Simulation summary

compound & symmetry & system & method & remark & volume per atom [A^3/atom] & expt. \\
\hline
cubic Cs$_{2}$SiF$_{6}$ & Fm$\bar{3}$m & - & r2SCAN & - & 19.5 & volume 19.52 Å³/atom (diffraction) \\
tetragonal CoNi$_{2}$In & P4/mmm & - & MS-B86bl & - & 13.1 & - \\
monoclinic AuSnAs & C2 & - & OFR2 & - & 24.5 & - \\
monoclinic Ca$_{3}$RuO$_{6}$ & C2/m & - & PBEsol & - & 12.7 & - \\
Y4FeRuCo2 & Pm & -0.75% biaxial strain in the (010) plane & HSE06 & doubtful & 22.4 & - \\
cubic Ti & Fd$\bar{3}$m & - & PBEsol & - & 17.4 & Ti (P63/mmc): volume 17.66 Å³/atom (diffraction) \\
A15 Mo$_{3}$Pt & Pm$\bar{3}$n & under 5 GPa pressure & HSE06 & - & 15.0 & Mo3Pt (Pm-3n) at ambient pressure: volume 15.50 Å³/atom (diffraction) \\
LaRuZn4 & F-43m & - & PET-OMAD-S (machine-learned potential) & - & 16.2 & - \\
tetragonal YAg$_{5}$Al$_{2}$ & I4/mmm & - & PET-OMat-S (machine-learned potential) & - & 18.8 & - \\
trigonal Bi$_{2}$Te$_{3}$ & P$\bar{3}$m1 & +2% (0001) biaxial strain & r2SCAN+D3(BJ) & - & 36.4 & unstrained Bi2Te3 (R-3m): volume 33.87 Å³/atom (diffraction) \\
monoclinic C$_{2}$N$_{4}$O$_{4}$S$_{3}$ & C2/c & under 1.5 GPa pressure & r2SCAN+D3(BJ) & - & 13.7 & C2N4O4S3 (C2/c) at ambient pressure: volume 15.61 Å³/atom (293 K, diffraction) \\
triclinic C$_{6}$H$_{4}$ClAs$_{3}$ & P$\bar{1}$ & - & rVV10 & - & 14.9 & - \\